C7H4Cl2O [P21]; HSE06+D3; cell length a 3.895 angstrom; unit-cell edge length b 14.91 angstrom; c-axis lattice parameter 6.199 angstrom; density 1.614 g/cm3; mean nearest-neighbour (NN) spacing 1.250 angstrom; lattice parameter β (conventional cell) 90.49 ° [experimental value: a = 3.809, b = 14.889, c = 6.201 Å (single crystal, 120 K, single-crystal X-ray diffraction, on the paper's own axes)]
Pd₂Co₃Pt₂Ni [I4̄m2]; PET-OMat-S (machine-learned potential) (remark: without LO-TO splitting); top zone-centre optical mode 231 cm^-1
Co2FeAl [Fm-3m], +2.4% biaxial strain in the (110) plane, other dimensions held; PBEsol+DMFT; highest long-lived on-site d-electron moment in the paramagnetic (PM) phase 2.580 Bohr magnetons; maximum instantaneous local moment of a d shell 2.788 Bohr magnetons
C14H8S2 [P21/c], at 8 GPa; r2SCAN+D3(BJ); electron effective mass 1.11 m0
BaNi₄InO₇ [F4̄3m]; r²SCAN; ΔH_f -1.4 eV per atom
C18H10Br2N2O4 [P21/c], at 0.5 GPa; PET-MAD-S 1.6+D3(BJ) (machine-learned potential); cell volume per atom 11 Å3/atom [experimental value: C18H10Br2N2O4 (P21/c) at ambient pressure: volume 11.16 Å³/atom (300 K, diffraction)]
AgTi₇ [Fm3̄m]; rMS-RPBEl; cell volume per atom 17 Å3/atom
BiInSe2 [R-3m]; PBEsol; density 7.311 g/cm3; mean nearest-neighbour (NN) spacing 2.992 angstrom; cell length a 4.241 angstrom; c-axis lattice parameter 21.07 angstrom; average Bi-site bond length (6 nearest neighbors) 2.970 angstrom
Cu₂NiSn [P4/nmm]; LDA; near-Fermi-level density of states (DOS, window half-width ≈ 0.2 eV) 0.443 states/eV per atom
AuZnAs [P-43m]; SCAN+rVV10; calculated E_g 0.0 eV
HfZr₄C₄P [I4/mmm]; LDA (remark: doubtful: it includes the strain energy of another functional's geometry); ΔH_f -1.0 eV per atom
Sc₂S₂Se [R3̄m]; r2SCAN+D3(BJ); ΔH_f -2.1 eV per atom
WCo₅Pd₂ [Fmmm]; r²SCAN; total magnetic moment per atom 0.9 μB/atom
W₄Mo₃ [I4/mmm]; PET-MAD-S 1.6 (machine-learned potential); Hill-averaged shear modulus G_H 110.5 GPa; VRH-averaged elastic modulus E 283.2 GPa; single-crystal elastic constant C11 366.8 GPa; single-crystal elastic constant C12 135.8 GPa; single-crystal elastic constant C13 140.1 GPa; single-crystal elastic constant C33 376.8 GPa
BaSrHfS₄ [Cmmm], biaxially strained by +1% in the (001) plane, cell otherwise fixed; PBEsol; energy difference ΔE with respect to the unstrained lattice 2.300 meV atom⁻¹; mean in-plane stress σ_∥ (positive = tensile) 1.390 GPa
AlMn [P4/mmm], under biaxial strain of +1.2% in the (001) plane; PBEsol (remark: not the ground state); near-Fermi-level density of states (DOS, window half-width ≈ 0.4 eV) 1.484 states/eV per atom; maximum local spin moment 1.660 Bohr magnetons; energy difference ΔE with respect to the unstrained lattice 2.135 meV atom⁻¹; mean in-plane stress σ_∥ (positive = tensile) 2.124 GPa [experimental value: unstrained AlMn (τ, P4/mmm): ordered moment 1.94 μB (for Mn)]
W₅RuNi₂ [P4̄m2]; HSEsol; calculated E_g 0.0 eV
MnFe₃PdPt₅ [Pmm2]; LDA (remark: not the ground state); total magnetic moment per atom 1.3 μB/atom
NbCuCo [P63/mmc]; AM05; near-Fermi-level density of states (DOS, window half-width ≈ 0.2 eV) 0.710 states/eV per atom
LiIn₂BiSe₂ [I4̄m2]; PBEsol (remark: without LO-TO splitting); top zone-centre optical mode 350 cm^-1
As₄Te₃ [R3̄m]; r2SCAN+D3(BJ); cell volume per atom 26 Å3/atom
Ca₂CdSbBi [Cmc2₁]; MACE-MPA-0 (machine-learned potential); bulk elastic modulus 35 GPa
Sr₃Al₃Si₂SbO₁₄ [P321]; HSE06; electron effective mass 0.47 m0
Ti₄Si₂SnPb [P2/m]; r²SCAN; average Si-site bond length (6 nearest neighbors) 2.480 angstrom
Ru₇Ir [P6̄m2]; MACE-MPA-0 (machine-learned potential); bulk elastic modulus 363 GPa
AgAuCl₄ [C2/m], under uniaxial strain of +4.5% in the [001] direction; rev-vdW-DF2; energy difference ΔE with respect to the unstrained lattice 3.745 meV atom⁻¹; uniaxial stress σ (positive in tension) 0.969 GPa
PbCdS₂ [P3m1]; r²SCAN (remark: doubtful); directionally averaged hole effective mass (harmonic mean) 0.768 m0
RbScGaF₇ [Immm]; SCAN (remark: doubtful: it includes the strain energy of another functional's geometry); ΔH_f -3.5 eV per atom
Sr₂Ta₂O₇ [Cmc2₁]; r²SCAN; cell length a 3.965 angstrom; unit-cell edge length b 27.36 angstrom; c-axis lattice parameter 5.711 angstrom; density 6.960 g/cm3; mean nearest-neighbour (NN) spacing 2.044 angstrom; shortest center-to-vertex distance in the O coordination polyhedron 1.864 angstrom [experimental value: a = 3.94, b = 27.15, c = 5.692 Å (diffraction, on the paper's own axes)]
LiYI₄ [P2/m]; r2SCAN+D3(BJ); cell volume per atom 37 Å3/atom
BaPt₂P [I4₁/amd], under biaxial strain of +3% in the (110) plane; r²SCAN; cell length a 5.222 angstrom; c-axis lattice parameter 15.65 angstrom; density 8.715 g/cm3; mean nearest-neighbour (NN) spacing 2.625 angstrom; shortest center-to-vertex distance in the Ba coordination polyhedron 3.443 angstrom; d_max from Ba to its first coordination shell 3.823 angstrom
PbBi₃Fe₃TiO₁₂ [R3]; MACE-MPA-0 (machine-learned potential); bulk elastic modulus 92 GPa